Simulation summary

Crystal  Symmetry  System  lab value  Method  Remark  Result
Al₂GaBP₄  R3m, No. 160  (0001)-plane biaxial strain: -1.2%  -  M05-2X  -  computed band gap 3.77 eV
Sc2CoPd  P4/mmm  -  -  MACE-MPA-0 (machine-learned potential)  -  bulk modulus 113 GPa
ScCsSe₂  C2/c, No. 15  -  -  GW (G₀W₀@HSE06)  -  computed smallest direct gap 4.359 eV
Sb₂SSeTe  P2₁/m, No. 11  (010)-plane biaxial strain: +1%  -  r2SCAN+D3(BJ)  -  volume 29.4 Å³/atom
SrGaB2O6  R-3  +0.5% biaxial strain in the (0001) plane  -  DFT-PBEsol  without LO-TO splitting  top optical phonon 1217 cm-1
FeSi-type rhodium monosilicide  -  -  -  PET-OMAD-S (machine-learned potential)  without LO-TO splitting  top optical phonon 354 cm-1
NaAg2BiBr3Cl3  P1  -  -  DFT (LDA)  -  energy of formation -1.08 eV/atom
ScLi₂BS₄  I-4, No. 82  constrained to the Li₂AlBS₄ lattice  -  optB86b-vdW  -  computed smallest direct gap 2.668 eV
Zr2AlN  R-3m  on the lattice of Ti2AlN  -  DFT-PBEsol  -  resistivity from phonons at 300 K (in the basal plane) 18.26 μΩ cm; resistivity from phonons at 300 K (along c) 28.43 μΩ cm; electron-phonon coupling constant λ 0.390; electrons' mean free path at 300 K 8.628 nm
InAl4P4Sb  R3m  -3% uniaxial strain along [11-20]  -  r2SCAN+D3(BJ)-ATM+SOC  doubtful: the gap is so narrow that the bands may be crossed or inverted  computed smallest direct gap 0.861 eV
GaIrV₆  Pm-3, No. 200  -  -  rVV10  -  density of states within about 0.2 eV of the Fermi level 1.020 states/eV per atom
Ti2Sn2Te3SSe4  P1  +1.2% shear strain between [010] and [001]  -  DFT-r2SCAN  without LO-TO splitting  top optical phonon 404 cm-1
ZnMg  Cmcm, No. 63  -  -  DFT-PBEsol  -  lattice constant a 3.138 Å; lattice constant b 10.37 Å; lattice constant c 4.318 Å; density 4.238 g/cm³; mean distance to the nearest neighbour 2.686 Å
metallic silver (Ag)  -  +1.6% axial strain in the [111] direction  -  EAM (force field)  -  energy relative to the unstrained cell 1.911 meV/atom; uniaxial stress, positive in tension 2.220 GPa
InAlSe2Te  Cm  +1.6% biaxial strain in the (001) plane  -  TM  -  density of states within about 0.2 eV of the Fermi level 0.053 states/eV per atom
Ga₄ZnCaO₈  F-43m, No. 216  -  -  LDA (VWN)  doubtful: it includes the strain energy of another functional's geometry  energy of mixing from ZnGa2O4 and CaGa2O4 in the Fd-3m structure 16.16 meV/atom
AlSbSiS  P3m1, No. 156  -  -  GAM  doubtful: it includes the strain energy of another functional's geometry  energy of formation -0.03 eV/atom
NiSbO₂  C222₁, No. 20  -  -  DFT (LDA)  -  density of states within about 0.2 eV of the Fermi level 0.262 states/eV per atom; spin polarisation near the Fermi level -90.42 %; largest spin moment on one atom 0.858 μB
Pb5Si3  Amm2  -  -  DFT-PBEsol  -  density of states within about 0.2 eV of the Fermi level 0.438 states/eV per atom
h-BN  P63/mmc  +3.6% uniaxial strain along [1-100]  BN (hexagonal layered, P63/mmc): smallest direct gap 6.36 eV (film, 300 K, photocurrent excitation spectroscopy)  r2SCAN+rVV10  -  computed smallest direct gap 4.994 eV
AlNbO4  I41md  -  -  DFT-HSE06  -  lowest optical phonon at the zone centre (negative if imaginary) 81.03 cm⁻¹
trilithium antimonide (Li₃Sb)  Pm-3n, No. 223  -  Li3Sb (Fm-3m): volume 17.75 Å³/atom (diffraction)  DFT-PBEsol  -  volume 17.5 Å³/atom
AuLa₂LiO₂Se₂  P-4m2, No. 115  +2.4% biaxial strain parallel to (001), zero out-of-plane strain  -  DFT-PBEsol  -  lowest optical phonon at the zone centre (negative if imaginary) 26.95 cm⁻¹
Li₂ClBr  P-4m2, No. 115  -  -  DFT-HSE06  -  computed smallest direct gap 6.316 eV